Computed values

Q: What does r2SCAN meta-GGA give for ordered Sr0.5Ca0.5Au3 (space group Pm-3)?
A: The mean atomic volume is 21.3 Å³/atom.

Q: What does r2SCAN meta-GGA give for CsRb2PdF6 (space group P21/c)?
A: The mean atomic volume is 20.5 Å³/atom.

Task: estimate the r2SCAN+rVV10 result for TaSe2S (space group Cmcm).
Answer: mean atomic volume 20.8 Å³/atom

Task: estimate the r2SCAN meta-GGA result for BaSr3Ca4 (space group Immm).
Answer: mean atomic volume 50.7 Å³/atom

Q: What does r2SCAN meta-GGA give for Sc4Pd5Pt4 (space group I4/m)?
A: The mean atomic volume is 16.3 Å³/atom.

When CoRhAs (Pnma) is measured, the volume is 12.99 Å³/atom (diffraction).
Task: estimate the r2SCAN meta-GGA result for CoRhAs (space group P4/nmm).
Answer: mean atomic volume 13.1 Å³/atom

Task: estimate the r2SCAN meta-GGA result for ZrNbAg (space group P4/nmm).
Answer: mean atomic volume 19.2 Å³/atom

When Zr3Fe (Cmcm) is measured, the volume is 20.09 Å³/atom (diffraction).
Q: What does r2SCAN meta-GGA give for Zr3Fe (space group Immm)?
A: The mean atomic volume is 20.0 Å³/atom.

Q: What does r2SCAN meta-GGA give for ScRh5Al4 (space group P4/mmm)?
A: The mean atomic volume is 13.8 Å³/atom.

Q: What does r2SCAN meta-GGA give for Zr8Ni3Au (space group C222)?
A: The mean atomic volume is 19.0 Å³/atom.

Task: estimate the r2SCAN meta-GGA result for Sr7Pd4O15 (space group Pc).
Answer: mean atomic volume 14.1 Å³/atom

Q: What does r2SCAN+rVV10 give for PbZnCl4 (space group I41/amd)?
A: The mean atomic volume is 28.3 Å³/atom.

Q: What does r2SCAN meta-GGA give for MnPd3Zn4 (space group P4/mmm)?
A: The mean atomic volume is 14.0 Å³/atom.

Task: estimate the r2SCAN+rVV10 result for Li2Cu2PaTe4 (space group C2/m).
Answer: mean atomic volume 25.4 Å³/atom

Q: What does r2SCAN meta-GGA give for Ba2RhZn3 (space group Fmmm)?
A: The mean atomic volume is 26.8 Å³/atom.

Q: What does r2SCAN+rVV10 give for FrRbNaSb (space group P-3m1)?
A: The mean atomic volume is 43.8 Å³/atom.